DFT results

formula, symmetry, system, experiment, method, theoretical band gap Eg [eV]
monoclinic Zn3Be2SeSTe3, "Pm, #6", -, -, PBE, 0.64
orthorhombic SnSe, "Pnma, #62", "atomically thin sheet, 4 layers thick", "SnSe (alpha phase monolayer, staggered black-phosphorus type, Pnma): band gap = 2.12 eV (monolayer, film, 4.2 K, scanning tunneling spectroscopy)", rev-vdW-DF2, 0.67